First-principles data

Pt at the Au position (Pt(Au)) in Mg₄La₂PdAu (Amm2) (substituted fraction x = 1/4) was studied in PET-OMat-S (machine-learned potential), where its substitution energy equals -0.74 eV.
SrAu₃ (R-3m) was studied in r²SCAN, where its formation energy equals -0.58 eV per atom.
NaBa₄B₃N₆ (Im-3m) was studied in r²SCAN, where its lattice constant a equals 7.913 Å. In experiments on NaBa4B3N6 (Im-3m), a = 7.917 Å (diffraction).
A neutral B vacancy (V(B)) (5-fold site) in CsB₃H₈ (caesium octahydrotriborate) (Cmcm) (72-atom host supercell) was studied in GGA-PBEsol (remark: doubtful: the result may have an error that comes from the set-up or the analysis), where its mean outward shift of the defect site's first shell of neighbours equals -0.524 Å.
Within r2SCAN+SOC, a neutral S vacancy in a sheet of In2S2Se (35-atom cell, from the pure elements) (remark: doubtful: it includes the strain energy of another functional's geometry) is found to have a formation energy of 2.14 eV.
The (010) surface plane of Na₂UO₃ (C2/m) (10.2 Å thick) was studied in CHGNet 0.3.0 (machine-learned potential), where its surface energy equals 0.81 J/m².
Within r²SCAN, a neutral O vacancy (next to 1 Fe and 3 Ti) in FeTi2O5 (P-1) (32-atom cell, from the pure elements) is found to have a formation energy of 5.33 eV.
Within PBEsol+SOC, NbAu₂ (P6/mmm) is found to have a density of states within about 0.4 eV of the Fermi level of 0.384 states/eV per atom.